Calculated properties

crystal; symmetry; experiment; functional; remark; result
Ag3TiF7; R3m; -; HSE06; -; "theoretical least direct gap 3.47 eV; theoretical band gap with spin-orbit coupling 3.31 eV"
Ca₃Na₂PuS₆; C2/m, no. 12; -; r²SCAN; -; "electron density of states mass 5.8 m_e; effective density of conduction states at 300 K 3.5e+20 per cm³; distance to the next conduction band of its spin 0.26 eV; distance to the conduction bottom of the other spin 1.18 eV; hole mass 1.3 m_e; hole density of states mass 0.87 m_e"
Ca₃GeIn₃Pd₂; P6̄2m, no. 189; -; r²SCAN; -; "absorption of a small sphere in water (400 to 700 nm) 16 μm²/μm³; absorption of a small sphere in water (700 to 1350 nm) 5.1 μm²/μm³"
Ga₂Mg₃Y₃Zn; P6̄2m, no. 189; -; r²SCAN; -; "plasma frequency 2.82 eV; rms Fermi velocity 4.18 ×10⁵ m/s; resistivity times mean free path 28.6 ×10⁻¹⁶ Ω m²; lowest plasma frequency 1.92 eV; highest plasma frequency 4.06 eV; resistivity times mean free path along best axis 14.3 ×10⁻¹⁶ Ω m²"
Cu2CdSnTe3S; Cm; -; r2SCAN+rVV10; -; "bulk over shear modulus 2.66; longitudinal sound speed 3.79 km/s; transverse sound speed 1.90 km/s; mean sound speed 2.13 km/s; Debye temperature 210 K; minimum lattice thermal conductivity 0.47 W/(m K)"
LaMg₂Zn₄; I4/mmm, no. 139; -; r²SCAN; -; "states at the Fermi level per eV per atom of its element (La 5d) 1.00; states at the Fermi level per eV per atom of its element (La 4f) 0.11; states at the Fermi level per eV per atom of its element (Zn 3d) 0.007"
LaN₃Ta; C2/m, no. 12; -; r²SCAN; -; "electrons per atom (filled shells, N 2p) 3.9; band centre from the valence band top (filled shells, N 2p) -3.25 eV"
Mg₄PdZn₃; P4/mmm, no. 123; -; r²SCAN; -; "mean Bader charge (Mg) 1.55 e; mean Bader charge (Pd) -1.86 e; mean Bader charge (Zn) -1.45 e"
double perovskite Ba₂O₆SbSm; -; -; HSE06; 4f levels left out; theoretical band gap 5.71 eV
Pd4AuSn; C2/m; -; r²SCAN; -; "plasma frequency 5.75 eV; rms Fermi velocity 7.00 ×10⁵ m/s; resistivity times mean free path 10.8 ×10⁻¹⁶ Ω m²; lowest plasma frequency 5.05 eV; highest plasma frequency 6.08 eV; resistivity times mean free path along best axis 9.72 ×10⁻¹⁶ Ω m²"
C₂GeTi₃; P6₃/mmc, no. 194; shear modulus 142 GPa (300 K, ultrasonic pulse echo), Young's modulus 321 GPa (300 K, resonant ultrasound spectroscopy), Poisson's ratio 0.19, density 5.55 g/cm³ (theoretical density from lattice parameters), bulk modulus 169 GPa (sound velocities); r²SCAN; -; "shear modulus 138 GPa; Young's modulus 332 GPa; Poisson ratio 0.21; density 5.42 g/cm³; hydrostatic bulk modulus 188 GPa; universal anisotropy index 0.00"
Al₃FeHf; Pnma, no. 62; -; r²SCAN; -; formation energy -0.27 eV per atom
Ba₃CeNp₂O₉; P3̄m1, no. 164; -; r²SCAN; -; formation energy -3.39 eV per atom
Rh₃Sc₂Sn; P3̄m1, no. 164; -; r²SCAN; -; "log moment slope with log volume 6.74; hydrostatic bulk modulus 163 GPa"
Mn₅Ni; Amm2, no. 38; -; r²SCAN; -; "elastic constant (C44) 51.2 GPa; elastic constant (C55) 43.5 GPa; elastic constant (C66) 52.5 GPa"
WO2F2; Pmc21; -; r2SCAN+rVV10; -; "mean Bader basin volume (W) 8.9 Å³; mean Bader basin volume (O) 15.3 Å³; mean Bader basin volume (F) 16.1 Å³"
Ge₃SeTe₂; P3m1, no. 156; -; r2SCAN+rVV10; -; "mean Bader charge (Ge) 0.49 e; mean Bader charge (Te) -0.40 e; mean Bader charge (Se) -0.67 e"
MnO₄Sb; Cmmm, no. 65; -; HSE06; -; sizes of the largest moments within atomic spheres (Mn) 3.37 μB
AgIrMg₃; Cmcm, no. 63; -; r²SCAN; -; "electrons per atom (filled shells, Ir 5d) 8.8; band centre from the Fermi level (filled shells, Ir 5d) -2.15 eV; electrons per atom (filled shells, Ag 4d) 9.9; band centre from the Fermi level (filled shells, Ag 4d) -5.55 eV"
cadmium zinc thiocyanate (CdZn(SCN)₄); I4̄, no. 82; -; r²SCAN; -; formation energy 0.01 eV per atom
Co₄InY₄; C2/m, no. 12; -; r²SCAN; -; largest spin moment within a sphere 1.40 μB
Ni₂Rh₃V₃; Pmmm, no. 47; -; r²SCAN; -; "electrons per atom (filled shells, V 3d) 3.9; band centre from the Fermi level (filled shells, V 3d) -2.10 eV; electrons per atom (filled shells, Ni 3d) 8.8; band centre from the Fermi level (filled shells, Ni 3d) -2.21 eV; electrons per atom (filled shells, Rh 4d) 8.3; band centre from the Fermi level (filled shells, Rh 4d) -3.39 eV"
Ca₂La₂Rh; P4/mmm, no. 123; -; r²SCAN; -; "colour CIELAB (L*) 79; colour CIELAB (a*) 3; colour CIELAB (b*) 9; colour CIELAB (C*) 10"
C₁₄H₁₂CdN₈S₂; P1̄, no. 2; -; r2SCAN+rVV10; -; "electrons per atom (filled shells, H 1s) 0.7; band centre from the valence band top (filled shells, H 1s) -5.59 eV; electrons per atom (filled shells, S 3p) 4.4; band centre from the valence band top (filled shells, S 3p) -2.09 eV"
CuF₈Hg₂Sr; P1̄, no. 2; -; r²SCAN; -; "theoretical least direct gap 1.87 eV; theoretical band gap with spin-orbit coupling 1.85 eV"
Ba2In(OH)7; C2/c; -; r2SCAN shifted to the HSE06 gap; -; "onset of direct absorption at 1 per μm 5.65 eV; theoretical onset above band gap 0.22 eV; onset of direct absorption at 10 per μm 6.53 eV; direct absorption at 589 nm 0.00 per μm; efficiency of an ideal solar cell 0.5 μm thick by direct absorption 0.0 %"
Fe5(TeO3)6Cl2; P1; -; r2SCAN+U+rVV10; -; magnetisation 0.38 T
In₅MgSe₈; F4̄3m, no. 216; -; r2SCAN+rVV10; -; "mean Bader basin volume (Mg) 7.2 Å³; mean Bader basin volume (In) 18.4 Å³; mean Bader basin volume (Se) 33.8 Å³"
CaIrAl4; Pmma; -; r²SCAN; -; "electrons per atom (filled shells, Ir 5d) 8.3; band centre from the Fermi level (filled shells, Ir 5d) -3.47 eV; electrons per atom (filled shells, Al 3p) 2.3; band centre from the Fermi level (filled shells, Al 3p) -3.26 eV"
AlCaGePt₂; P4/nmm, no. 129; -; r²SCAN; -; "quadrupole coupling size (Al) 2.87 MHz; highest NQR line (Al) 0.862 MHz; field gradient Vzz (Ge) -3.88 ×10²¹ V/m²; field gradient's asymmetry (Ge) 0.00; quadrupole coupling size (Ge) 18.4 MHz; highest NQR line (Ge) 3.06 MHz"
Mo₆Ta; C2/m, no. 12; -; r²SCAN; -; "electrons per atom (filled shells, Ta 5d) 3.9; band centre from the Fermi level (filled shells, Ta 5d) -2.64 eV; electrons per atom (filled shells, Mo 4d) 5.2; band centre from the Fermi level (filled shells, Mo 4d) -2.79 eV"
PaS₃Sc; Cmcm, no. 63; -; r2SCAN shifted to the HSE06 gap; -; "theoretical onset above band gap 0.64 eV; onset of direct absorption at 10 per μm 0.87 eV; direct absorption at 589 nm 37 per μm; efficiency of an ideal solar cell 0.5 μm thick by direct absorption 1.0 %"